PBEsol gives Va(Se)⁰ (3-fold site) in a sheet of Sb₄SSe₂Te₃ (20 atoms/cell) (remark: doubtful) an ionization potential (IP) of 4.33 eV.

LDA predicts that the (110) face of orthorhombic tridymite (SiO₂) (#20) (4.4-Å-thick slab) has an ionization potential (IP) of 8.65 eV. When SiO2 (amorphous) is measured, the ionisation energy is 9.4 eV.

PBEsol predicts that the (001) face of monoclinic NiWO₄ (4.9-Å-thick slab) has an ionization potential (IP) of 6.51 eV.

PW91 predicts that the (101̄0) face of lithium gallium sulfide (LiGaS₂) (#164) (18.3-Å-thick slab) has an ionization potential (IP) of 6.32 eV.

revTPSS gives the (112̄0) face of indium aluminum antimonide (InAlSb₂) (#160) (9.1-Å-thick slab) an ionization potential (IP) of 4.80 eV.

HSE06@PBE predicts that the (100) face of CdZn₂S₂Se (#119) (5.9-Å-thick slab) has an ionization potential (IP) of 6.41 eV.

PBEsol+D3 gives the (110) face of zinc-blende ZnS (#216) (7.7-Å-thick slab) an ionization potential (IP) of 6.18 eV. Experimentally, it has an ionisation energy of 7.5 eV ((110) face, photoemission).

HSE06@PBE gives the (010) face of GeSi₂N₄ (#11) (6.0-Å-thick slab) an ionization potential (IP) of 7.02 eV.

r2SCAN+D3(BJ)-ATM gives a 2D sheet of Ti₄N₄Cl₃Br (#42) (1 layer thick) (remark: doubtful) an ionization potential (IP) of 6.80 eV.

LDA predicts that the (112̄0) face of HgZn₄Se₃Te₂ (#160) (8.3-Å-thick slab) has an ionization potential (IP) of 5.55 eV.

LDA predicts that the (110) face of cristobalite-like GeSe₂ (#122) (12.2-Å-thick slab) has an ionization potential (IP) of 6.24 eV.

PBEsol gives the (101̄0) face of magnesium zinc selenide (MgZnSe₂) (#186) (3.5-Å-thick slab) an ionization potential (IP) of 5.98 eV.

PBEsol predicts that the (010) face of orthorhombic Ag₂SO₄ (5.7-Å-thick slab) has an ionization potential (IP) of 6.31 eV.

HSEsol gives a 2D sheet of 1T-SnSe₂ (#164) (N = 5 layers) an ionization potential (IP) of 6.40 eV.

HSE06@PBE predicts that the (110) surface of CsRbPtCl6 (F-43m) (3.7 Å film) has an ionization potential (IP) of 7.75 eV.

LDA gives the (001) face of cotunnite-type ThS₂ (4.3-Å-thick slab) an ionization potential (IP) of 7.01 eV.